First-principles data

formula, symmetry, system, experiment, functional, remark, result
IrGeSe, #2, -, -, HSE06, -, calculated maximum bandgap in the neighbourhood of the Fermi energy 1.473 eV; calculated gap between the highest occupied and lowest unoccupied levels 1.473 eV
barium copper chromium telluride (BaCuCrTe3), #11, "V_{Ba}^{×}, 24-atom cell", -, HSE06, "doubtful: the moment doesn't fit the electron count, so bands are partly filled on this k-mesh", calculated maximum bandgap in the neighbourhood of the Fermi energy 0.298 eV; calculated gap between the highest occupied and lowest unoccupied levels 0.000 eV; net spin magnetic moment per cell 11.51 μ_B; max. atomic spin moment m_s 3.441 μ_B
CaSiN2, #122, -, "CaSiN2 (Pbca): optical gap 4.5 eV (at an unstated temperature, by diffuse reflectance)", OFR2, -, calculated maximum bandgap in the neighbourhood of the Fermi energy 4.133 eV; calculated gap between the highest occupied and lowest unoccupied levels 4.133 eV
chalcopyrite-type CuPN2, -, "Ru_{Cu}, 6.25% Ru", -, HSE06, doubtful, calculated maximum bandgap in the neighbourhood of the Fermi energy 1.401 eV
beryllium copper iodide (BeCu2I4), #121, -, -, HSE06, -, calculated maximum bandgap in the neighbourhood of the Fermi energy 3.728 eV; calculated gap between the highest occupied and lowest unoccupied levels 3.728 eV
barium magnesium phosphide (Ba2MgP2), #72, -, -, HSE06, -, calculated maximum bandgap in the neighbourhood of the Fermi energy 1.289 eV; calculated gap between the highest occupied and lowest unoccupied levels 1.289 eV
cesium palladium hydride (Cs2PdH2), #58, "Pt_{Pd}, 1 in 6", -, vdW-DF3-opt1, -, calculated maximum bandgap in the neighbourhood of the Fermi energy 1.825 eV; calculated gap between the highest occupied and lowest unoccupied levels 1.825 eV
thortveitite (Sc2Si2O7), #12, "Cr_{Si}, 1 in 8", -, LDA, doubtful, calculated maximum bandgap in the neighbourhood of the Fermi energy 1.877 eV